Computed values

WPtNi₂ (No. 119)
functional: DFT-r2SCAN
density of states within about 0.2 eV of the Fermi level: 0.623 states/eV per atom
mean Fermi velocity: 3.326 10⁵ m/s
Drude plasma energy (mean over directions): 4.054 eV
Drude plasma energy (in the basal plane): 4.672 eV
Drude plasma energy (along c): 2.378 eV
resistivity times mean free path, ρλ (mean over directions): 11.62 10⁻¹⁶ Ω m²

K4InI5 (I4/m)
functional: DFT-HSE06
theoretical band gap: 3.4 eV

BeCdSSe (Pmm2)
functional: HSE03
theoretical band gap: 2.3 eV

CuAl2-type Fe₂B, under 4 GPa
functional: DFT-r2SCAN
change in volume: -1.588 %

Al₃SbAs₂ (No. 119)
functional: evGW@r2SCAN
theoretical band gap: 2.1 eV

CeHI₂ (No. 194)
functional: SCAN+rVV10
theoretical band gap: 0.0 eV

Ba₂SiS₄ (No. 11)
functional: DSH
theoretical band gap: 5.0 eV

Ga3AlN3As (Pm), +2.4% biaxial strain in the (001) plane, other dimensions held
functional: DFT-r2SCAN
remark: without LO-TO splitting
highest zone-center phonon: 593 cm⁻¹

SiPtO₄ (No. 109)
functional: vdW-DF2
remark: doubtful: it includes the strain energy of another functional's geometry
formation energy: -1.6 eV per atom

Zr₃Ga (No. 221), same cell size and shape as Zr₃Sn
functional: DFT-PBEsol
electrons' mean free path at 300 K: 4.073 nm

Pb₂TeI₂ (No. 166)
functional: rVV10
volume: 40 Å³ per atom

Cd₄HgTe₅ (No. 44)
functional: Hartree-Fock
theoretical band gap: 6.8 eV
lab value: Cd4HgTe5 (alloy, F-43m): band gap 1.05 eV (300 K, optical transmission)

β-V₂O₅ (No. 11), ε_biax = +1.2% in the (001) plane
functional: HSE06+D3(BJ)
theoretical band gap: 3.0 eV
lab value: unstrained V2O5 (orthorhombic layered (Pmmn)): optical gap 2.3 eV (single crystal, 300 K, transmission EELS)

Ta₃MoO₆ (No. 146), same cell size and shape as V₃MoO₆
functional: r2SCAN+D3(BJ)
density of states within about 0.2 eV of the Fermi level: 0.509 states/eV per atom

La₂RuLi₃ (No. 166)
functional: SCAN+rVV10
remark: doubtful: it includes the strain energy of another functional's geometry
formation energy: 0.0 eV per atom

Rb2Li2Cd2Se3S (C2)
functional: DFT-r2SCAN
mean distance from S to its 4 nearest neighbours: 2.548 Å
mean distance from Se to its 4 nearest neighbours: 2.661 Å

LaSrMgIn (No. 216)
functional: DFT-PBEsol
remark: without LO-TO splitting
highest zone-center phonon: 176 cm⁻¹

TeO3 (Pnna)
functional: WC
formation energy: -0.9 eV per atom
lab value: TeO3 (R-3c): formation enthalpy -83.6 kcal/mol

Sn₅SSe₂Te₂ (No. 160), same cell size and shape as Pb₅SSe₂Te₂
functional: AM05
theoretical band gap: 0.4 eV

Cd7S4TeSe2 (Cm)
functional: DFT-HSE06
volume: 28 Å³ per atom

PbCd₂Se₂S (No. 8)
functional: DFT (LDA)
remark: doubtful: it includes the strain energy of another functional's geometry
energy of mixing from PbCd2S3 and PbCd2Se3 in the Imm2 structure: -0.807 meV/atom

ZrSi2-type HfGe₂, ε_biax = +1.5% in the (001) plane
functional: DFT-r2SCAN
lowest optical phonon at the zone centre (negative if imaginary): 70.43 cm⁻¹

K₂SCl₆ (No. 225)
functional: PET-OMAD-S (machine-learned potential)
lowest optical phonon at the zone centre (negative if imaginary): 16.66 cm⁻¹

MoAs₂ (No. 12), under 5 GPa
functional: DFT-HSE06
density of states within about 0.2 eV of the Fermi level: 0.187 states/eV per atom

BaHfSb₂O₈ (No. 164)
functional: r2SCAN+D3(BJ)-ATM
lowest optical phonon at the zone centre (negative if imaginary): -59.40 cm⁻¹
mean electronic relative permittivity: 3.309
long-wavelength refractive index (mean over directions): 1.819
birefringence (extraordinary less ordinary index): -0.025

ScNi₂Al (No. 194)
functional: HSEsol
theoretical band gap: 0.0 eV

cubic perovskite SrSiO₃, -1.6% [110] uniaxial strain
functional: rigid-ion Morse (force field)
volume: 10 Å³ per atom
lab value: unstrained SrSiO3 (C2/c): volume 14.87 Å³/atom (293 K, diffraction)

NbV₂CN₂ (No. 38)
functional: DFT-r2SCAN
electron-phonon coupling constant λ: 0.440
electrons' mean free path at 300 K: 3.183 nm

AlInGaBAs₄ (No. 6)
functional: GW (G0W0@r2SCAN)
theoretical band gap: 0.9 eV

TiNbVW (F-43m), +0.75% biaxial strain in the (001) plane
functional: PET-OMAD-S (machine-learned potential)
energy relative to the unstrained cell: 0.906 meV/atom
mean in-plane stress, positive in tension: 1.256 GPa

HfCoZn (No. 63), +1.5% [100] uniaxial strain
functional: HSE12s+SOC
volume: 16 Å³ per atom

Ca₂AuGa (No. 225)
functional: PET-OMat-S (machine-learned potential)
formation energy: -0.6 eV per atom